DFT results

compound  symmetry  system  method  remark  result  experimental value
manganese selenide  Cmc2_1, orthorhombic  -  r2SCAN  -  average volume per atom 25.0 A^3/atom  MnSe (P63mc): volume = 24.70 Å³/atom (diffraction)
RbCsZn2As2  P-3m1, trigonal  -  LDA  -  E_form -0.44 eV per atom  -
Y2Ag  I4/mcm, tetragonal  -  vdW-DF3-opt1  -  average volume per atom 26.4 A^3/atom  -
CuPtSb  F-43m, cubic  -  r2SCAN  -  density of electronic states g(E) within roughly 0.2 eV on either side of the Fermi level 0.438 states/eV per atom; mean carrier speed at the Fermi energy 9.317 10⁵ m/s; direction-averaged Drude plasma frequency 7.260 eV; ⟨ρλ⟩ (orientational average) 8.672 10⁻¹⁶ Ω m²  -
tungsten digermanide  I4/mmm, tetragonal  -0.75% uniaxial deformation along [100]  HSE06  -  density of electronic states g(E) within roughly 0.2 eV on either side of the Fermi level 0.114 states/eV per atom; strain energy Es 0.899 meV/atom; uniaxial normal stress (compression negative) -2.557 GPa  -
Ta2WB6  R-3m, rhombohedral  -  HSE06  without LO-TO splitting  highest Γ-point phonon frequency 883 cm⁻¹  -
Li3ClI2  Imm2, orthorhombic  +0.75% isotropic strain within the (001) plane  PET-OMat-S+D3(BJ) (machine-learned potential)  -  average volume per atom 26.6 A^3/atom  -
NaBeAs  P63/mmc  -  HSE06  -  average volume per atom 18.7 A^3/atom  volume = 18.85 Å³/atom (diffraction)